Calculated properties

| Crystal | Symmetry | Theory | Remark | Result | lab value |
|---|---|---|---|---|---|
| Ti3ZnO | Pm-3m | the RPA on formation and cohesion (on r²SCAN's orbitals) | from hcp Ti | ΔEf^RPA -1.16 eV/atom | - |
| CoMn | Pm-3m | the RPA on formation and cohesion (on r²SCAN's orbitals) | from α-Mn and ferromagnetic hcp Co | ΔEf^RPA 0.01 eV/atom | - |
| Fe13Ir3 | Pm-3m | the RPA on formation and cohesion (on r²SCAN's orbitals) | - | ΔEf^RPA -0.076 eV/atom; RPA cohesive energy 4.86 eV/atom | - |
| rock-salt LiF | - | the RPA on formation and cohesion (on r²SCAN's orbitals) | - | ΔEf^RPA -3.161 eV/atom; RPA cohesive energy 4.24 eV/atom | formation enthalpy -616 kJ/mol, or -3.19 eV/atom (298.15 K), cohesive energy 4.35 eV per atom (single crystal) |
| SiP | C2/m | the RPA on formation and cohesion (on r²SCAN's orbitals) | - | ΔEf^RPA -0.17 eV/atom; RPA cohesive energy 4.08 eV/atom | SiP (Cmc21): formation enthalpy -62 kJ/mol (298 K, relative to white phosphorus) |
| CaSbO2I | P21/m | the RPA on formation and cohesion (on r²SCAN's orbitals) | - | ΔEf^RPA -2.02 eV/atom; RPA cohesive energy 4.09 eV/atom | - |
| AlSr₂SbO₆ | Fm-3m | the RPA on formation and cohesion (on r²SCAN's orbitals) | - | ΔEf^RPA -2.84 eV/atom; RPA cohesive energy 5.21 eV/atom | - |
| GaCo₃ | P6₃/mmc | the RPA on formation and cohesion (on r²SCAN's orbitals) | from ferromagnetic hcp Co | ΔEf^RPA -0.034 eV/atom | - |
| delafossite AgInO2 | R-3m | the RPA on formation and cohesion (on r²SCAN's orbitals) | from fcc In | ΔEf^RPA -1.24 eV/atom | - |
| beta-Si3N4 | P63/m | the RPA on formation and cohesion (on r²SCAN's orbitals) | - | ΔEf^RPA -1.20 eV/atom; RPA cohesive energy 5.84 eV/atom | formation enthalpy -828 kJ/mol (powder, 298.15 K, fluorine combustion calorimetry); Si3N4 (α, P31c): cohesive energy 3993.2 kJ/mol, or 5.9124 eV per atom |
| Zn₅Mn₃ | Cmmm | the RPA on formation and cohesion (on r²SCAN's orbitals) | from α-Mn | ΔEf^RPA -0.05 eV/atom | - |
| Al₂MgSiN₄ | I-42m | the RPA on formation and cohesion (on r²SCAN's orbitals) | - | ΔEf^RPA -1.42 eV/atom; RPA cohesive energy 5.34 eV/atom | - |